| Crystal | Symmetry | Theory | Formation energy [eV per atom] | measured |
|---|---|---|---|---|
| Na2PtO2 | Immm, #71 | HSE06 | -1.15 | - |
| FeCl3 | Pnma | r2SCAN+rVV10 | -1.11 | FeCl3 (R-3): formation enthalpy -399.4 kJ/mol (298.15 K, quoted from published thermochemical data) |
| Ba2CrPaO6 | P4/mbm, #127 | r²SCAN | -3.25 | - |
| NbSiSe2Br6 | P1, #1 | r2SCAN+D4 | -0.87 | - |